2H-SiC (P63mc); DFT-r2SCAN; formation energy: -0.29 eV per atom [expt.: SiC (F-43m): formation enthalpy -73.1 kJ/mol, or -0.379 eV per atom (give or take 0.033, at 298 K)]
cubic K4Si23 (#223); DFT-r2SCAN; shear modulus: 60 GPa; Young's modulus: 144 GPa
monoclinic BiSe2 (#12); r2SCAN+D4; calculated band gap: 1.00 eV
monoclinic perovskite ScBiO3; r2SCANh; static dielectric constant: 30.8
CdAl4As4S (Cm); DFT-r2SCAN; bulk modulus: 69 GPa
hexagonal W4BaO12 (#191); DFT-r2SCAN; volume: 14.2 Å³ per atom
Co3In2S2 (R-3m); DFT-r2SCAN; formation energy: -0.33 eV per atom
PbBeGeO4 (Cm); DFT-r2SCAN; calculated band gap: 4.39 eV
Zr4AlGe (I422); linear response in r2SCAN; electron-phonon coupling λ: 0.39
wurtzite-derived BeSiN2, (100) surface plane; r2SCAN+rVV10; surface energy: 2.86 J/m²
cubic Co4Ti3Mg (#229); DFT-r2SCAN; bulk modulus: 143 GPa
rhombohedral Be3ZnTe4 (#160); DFT-r2SCAN; shear modulus: 36 GPa; Young's modulus: 90 GPa